Calculated properties

## rhombohedral GaInSc₂O₆ in No. 146, (0001) biaxial strain, ε = +1.5%
GW (G₀W₀@PBE) results
calculated band gap: 4.3 eV

## zinc-blende mercuric oxide
WC results
volume: 17 Å³/atom
observed: HgO (Imm2): volume = 16.13 Å³/atom (diffraction)

## rhombohedral Ti₂AlCuO₆ in No. 146, (0001) biaxial strain, ε = -2.25%
rev-vdW-DF2 results
remark: doubtful
hole mass (harmonic mean over directions): 3.626 m_e

## NbZrO4 in P-4m2
PBE results
lattice constant a: 3.594 Å
lattice constant c: 5.174 Å
density: 6.166 g/cm³
mean distance to the nearest neighbour: 2.059 Å